TaNiGa (P-62m), (10-10) surface, 10.9 Å film by r2SCAN+rVV10 -> calculated band-gap energy 0.00 eV
Sc₃Ga (Pm-3m), (111)-oriented surface, d_slab = 10.0 Å by PET-OMat-S (machine-learned potential) -> surface energy σ 1.14 J m-2
KZrF₅ (Immm) by SevenNet-l3i5+D3(BJ) (machine-learned potential) -> bulk modulus 32 GPa
A-site-ordered spinel CuGaCr₄S₈ by HSE06 (remark: not the ground state) -> calculated maximum gap around the Fermi energy 0.887 eV, calculated electronic gap between occupied and empty levels 0.887 eV, largest atomic spin magnetic moment 2.963 Bohr magnetons [measured: ordered moment 2.47 μB (for Cr, 2 K, powder neutron diffraction)]
Mo₂S₂TeSe (Imm2) by HSE06 -> electronic DOS in a window of about ±0.4 eV centered on the Fermi energy 0.393 states/eV per atom
In3GaPSb3 (R3m), neutral Sb vacancy (next to 1 Ga and 3 In), 32-atom cell, from the pure elements by r2SCAN+SOC (remark: doubtful: it includes the strain energy of another functional's geometry) -> formation enthalpy 2.19 eV
Ag₂Cu (P-3m1), Cd_Ag (site 1 of 3), 1/24 substitution by N12 (remark: doubtful: it includes the strain energy of another functional's geometry) -> substitution energy -0.22 eV
LaPdZn₂Si (Imm2), (100)-oriented surface, d_slab = 8.5 Å by HISS -> electronic DOS in a window of about ±0.2 eV centered on the Fermi energy 0.341 states/eV per atom
TiCo6Al5 (Cmmm), neutral Al vacancy (site 3 of 3), 36-atom cell by r2SCAN+rVV10 -> electronic DOS in a window of about ±0.4 eV centered on the Fermi energy 0.439 states/eV per atom
Fe₃Ir₈ (C2/m) by PBEsol+SOC -> calculated band-gap energy 0.00 eV
ScTi₄In₅ (P4/mmm), (101)-oriented surface, d_slab = 11.9 Å by r²SCAN (remark: doubtful) -> net magnetization 0.28 μ_B/atom
Mo3S5Te (Cm), sheet, 1 layer by r2SCAN-L (remark: doubtful: it includes the strain energy of another functional's geometry) -> E_form -0.83 eV/atom